First-principles data

According to DFT-LDA, Zn2Cd4Se3Te3 (space group P3m1) has a calculated smallest direct gap of 0.215 eV.

At the DFT-LDA level, ordered Ta0.5Nb0.5N (space group P-6m2) (+4.5% uniaxial strain along [11-20], other dimensions held) shows a mean distance to the nearest neighbour of 2.209 Å, a shortest distance from Nb to its first shell of neighbours of 2.218 Å and a longest distance from Nb to its first shell of neighbours of 2.253 Å.

According to rSCAN, RuNiCo2 (space group P4/mmm) (at 6 GPa) has a net magnetic moment of 1.54 μB/atom.

At the SevenNet-l3i5 (machine-learned potential) level, BiScO3 (space group Pnma) (-3% uniaxial strain along [100]) shows an energy relative to the unstrained cell of 6.406 meV/atom and a uniaxial stress, positive in tension of -5.028 GPa.

At the DFT (PBEsol) level, ThB6 (space group Pm-3m) (-0.8% biaxial strain in the (001) plane) shows a density of states within about 0.2 eV of the Fermi level of 0.220 states/eV per atom, an energy relative to the unstrained cell of 2.232 meV/atom and a mean in-plane stress, positive in tension of -4.699 GPa.

At the DFT (PBEsol) level, an isolated sheet of WSeTe (+1.5% uniaxial strain along a shortest lattice vector) shows an energy relative to the unstrained cell of 2.370 meV/atom and a uniaxial stress, positive in tension of 1.543 N/m.

According to DFT-LDA, shandite-type Co3Sn2S2 (-3% biaxial strain in the (11-20) plane, other dimensions held) has a net magnetic moment of 0.06 μB/atom. As measured, Co3Sn2S2 (R-3m) has a net moment of 0.129 μB/atom (roughly, at 2 K, by SQUID magnetometry, on a single crystal).

According to DFT (PBEsol), NbAs (space group I41md) (on the lattice of NbP) has an elastic constant C44 of 97.49 GPa, a Poisson's ratio (Hill average) of 0.321, a longitudinal speed of sound in a polycrystal of 6.821 km/s, a transverse speed of sound in a polycrystal of 3.506 km/s and an elastic Debye temperature of 468.4 K. Experimentally, unstrained NbAs (Weyl semimetal phase, I41md) has a Debye temperature of 450 K (single crystal, calorimetric, thermal relaxation calorimetry).

At the HSE06@PBE level, KNbO3 (space group Pm-3m) shows a calculated band gap of 3.35 eV.

According to r2SCAN meta-GGA, cubic AlSb (+1% biaxial strain in the (001) plane) has a volume of 29.9 Å³/atom. When unstrained AlSb (F-43m) is measured, the volume is 28.86 Å³/atom (diffraction).

At the LAK level, Au2In (space group P63/mmc) shows a density of states within about 0.2 eV of the Fermi level of 0.237 states/eV per atom.

According to DFT (PBE), NaHZnP2O7 (space group P-1) has a volume of 11.4 Å³/atom. As measured, it has a volume of 10.75 Å³/atom (diffraction).

At the HSE06 hybrid DFT level, GeSiO4 (space group F-43m) shows a calculated smallest direct gap of 6.240 eV.

According to DFT (PBE), Cd4Hg2S5Te (space group P3m1) has a calculated band gap of 0.00 eV.

According to DFT (PBEsol), BiAl3O6 (space group R3) has a mean electron effective mass of 0.61 m_e.

At the PET-OMAD-S (machine-learned potential) level, PtCu5 (space group Cmmm) (+2% uniaxial strain along [001], other dimensions held) shows an energy relative to the unstrained cell of 3.112 meV/atom and a uniaxial stress, positive in tension of 4.105 GPa.

At the DFT (PBE) level, a sheet of VSnS4 (on the lattice of VSnSe4) (remark: doubtful) shows a spin polarisation near the Fermi level of 68.71 % and a largest spin moment on one atom of 0.771 μB.

According to HSE06@PBE, In2SbBr (space group Cm) has a calculated band gap of 0.67 eV.

At the DFT (PBE) level, ordered ReS0.5Se1.5 (space group P3m1) (on the lattice of W2SSe3) shows a density of states within about 0.2 eV of the Fermi level of 0.813 states/eV per atom.

According to DFT (PBE), Ge2SnTiO6 (space group P4/mmm) has a volume of 12.6 Å³/atom.

At the SevenNet-0 (machine-learned potential) level, tetragonal GeS2 (space group I-42d) (remark: doubtful: it relaxed to a cell whose proportions differ from the given one's by over 8%) shows a volume of 25.1 Å³/atom. Experimentally, GeS2 (I-42d) has a volume of 22.88 Å³/atom (diffraction).

According to DFT (PBE), an isolated sheet of WSeS has a calculated band gap of 1.66 eV.

According to AM05, ordered Sc0.5Ga0.5N (space group P3m1) has a volume of 12.9 Å³/atom.

At the DFT (PBE) level, Sn5SiGe6 (space group P31m) shows a volume of 28.7 Å³/atom.